First-principles data

Compound & Symmetry & System & Method & Remark & Result & expt. \\
\hline
Fe$_{2}$O$_{3}$ & R$\bar{3}$c & - & r2SCAN+rVV10 & doubtful: it includes the strain energy of another functional's geometry & ΔH$_{f}$ -1.38 eV atom⁻¹ & formation enthalpy = -825.5 kJ/mol (298 K) \\
hexagonal Na$_{3}$Sb (10$\bar{1}$1) surface & P6$_{3}$/mmc & 8.3-Å-thick slab & DFT (PBEsol) & - & calculated energy gap 0.32 eV & Na3Sb (hexagonal, P63/mmc): band gap = 1.1 eV (n-type photocathode) \\
OZn (10$\bar{1}$0) surface & - & 11.4-Å-thick slab & vdW-DF-cx & - & ionization energy 5.96 eV & ionisation energy = 8 eV ((10-10) face) \\
vacancy-ordered double perovskite Cl$_{6}$Cs$_{2}$Pb (110) surface & - & 7.7-Å-thick slab & HSE06@PBE & - & calculated energy gap 2.74 eV & - \\
Si$_{2}$Sn (11$\bar{2}$0) surface & P3m1 & 4.1 Å layer with hydrogen surface passivation & r2SCAN+rVV10 & - & ionization energy 5.15 eV & - \\
In2PSb & R-3m & (11-20) surface, 8.0 Å film & PBE+D4 & - & workfunction 4.20 eV & - \\
HfPdSi (001) surface & Pnma & 11.4-Å-thick slab & DFT (PBE) & - & workfunction 3.86 eV & - \\
ordered Ga$_{0.5}$Al$_{0.5}$As$_{0.75}$Sb$_{0.25}$ & R3m & - & DFT (PBEsol) & - & volume per atom 24.3 Å3/atom & - \\
ordered VW$_{0.5}$Mo$_{0.5}$S$_{4}$ & Pmm2 & - & DFT-LDA & - & calculated energy gap 0.00 eV & - \\
Se$_{6}$Sn$_{2}$Ti & P$\bar{3}$m1 & gallium at the tin position, 1 of 8 replaced & PBE+D3(BJ) & - & a-axis lattice constant 3.725 angstrom; cell length c 17.54 angstrom; average distance from the dopant site to its 6 nearest neighbors 2.611 angstrom; ΔV$_{atom}$/V$_{atom}$ -2.486 % & - \\
CoKO$_{2}$ & Cmme & lead at the cobalt position, 1 of 8 replaced & r2SCAN meta-GGA & doubtful: it includes the strain energy of another functional's geometry & energy of substitution 1.68 eV & - \\
Al$_{2}$NiRu & - & (110)-oriented film, t ≈ 10 Å, outermost Al atoms replaced with Cu & r2SCAN meta-GGA & - & net magnetization 0.17 Bohr magnetons per atom & - \\
CuO$_{2}$Zn & P$\bar{4}$m2 & ε$_{biaxial}$ = +1%, strain plane (001) & PBE+D3(BJ) & - & mean density of states in a window of roughly ±0.4 eV centred on E$_{F}$ 0.586 states/eV per atom & - \\
W2Mo2SeTe7 & Pm & neutral W vacancy (next to 2 Se, 4 Te and 2 W), 24-atom cell, from the pure elements & PET-OMAD-S (machine-learned potential) & doubtful: it includes the strain energy of another functional's geometry & E$_{f}$ 1.82 eV & - \\
ordered Sr$_{0.2}$Ca$_{0.8}$S (11$\bar{2}$0) surface & R$\bar{3}$m & 6.1-Å-thick slab & optB88-vdW & - & electron affinity 2.41 eV & - \\
Mg3Zn5O8 & Amm2 & neutral O vacancy (site 5 of 5), 32-atom cell, from the pure elements & DFT-LDA & - & E$_{f}$ 4.69 eV & - \\
rock-salt MgS & Fm$\bar{3}$m & arsenic at the sulfur position, x_As = 3.7% & DFT-LDA & - & calculated largest energy gap near the Fermi level 1.824 eV; calculated ε(lowest unoccupied) − ε(highest occupied) 0.000 eV & - \\
MnFeCl4 & C2/m & sheet, 2 layers & rVV10 & - & cleaving energy 0.27 J/m2 & - \\
rhodochrosite (MnCO3) & R-3c & neutral O interstitial, 40-atom cell & B3LYP & - & calculated largest energy gap near the Fermi level 4.649 eV; calculated ε(lowest unoccupied) − ε(highest occupied) 4.649 eV; net magnetic moment of the simulation cell (spin only) 0.000 μ_B; largest atomic spin magnetic moment 4.261 μ_B & - \\
KNbO3 & Pm-3m & - & SevenNet-0+D3(BJ) (machine-learned potential) & - & volume per atom 13.1 Å3/atom & KNbO3 (P4mm): volume = 12.98 Å³/atom (diffraction) \\
O$_{2}$Rh & P4$_{2}$/mnm & neutral hydrogen interstitial, 24-atom supercell, O-rich conditions & SevenNet-l3i5 (machine-learned potential) & - & E$_{f}$ -0.98 eV & - \\
ordered LiZnAs$_{0.75}$P$_{0.25}$ & P$\bar{4}$3m & - & RPBE+D3 & - & calculated largest energy gap near the Fermi level 1.118 eV; calculated ε(lowest unoccupied) − ε(highest occupied) 1.118 eV & - \\
ordered Sb$_{2}$S$_{1.5}$Se$_{1.5}$ & P2/m & two-dimensional crystal, number of layers: 2 & PBE+D3(BJ) & - & hole eff. mass (directional harmonic avg.) 0.325 m₀ & - \\
Ir3RuRh6Ni2Al12 & Fmm2 & - & SevenNet-l3i5 (machine-learned potential) & - & isotropic shear modulus μ (Hill approximation) 52.24 GPa; VRH Young's modulus 143.9 GPa; largest normal-mode wavenumber at the simulation cell's Brillouin-zone center 342.5 1/cm; ΔE$_{mix}$ vs. Pmmm Ru$_{2}$Rh$_{3}$NiAl$_{6}$ and Pmmm Ir$_{2}$Rh$_{3}$NiAl$_{6}$ -3.806 meV/atom; Hill-averaged Poisson ratio 0.378; polycrystalline longitudinal sound velocity 5.445 km s⁻¹ & - \\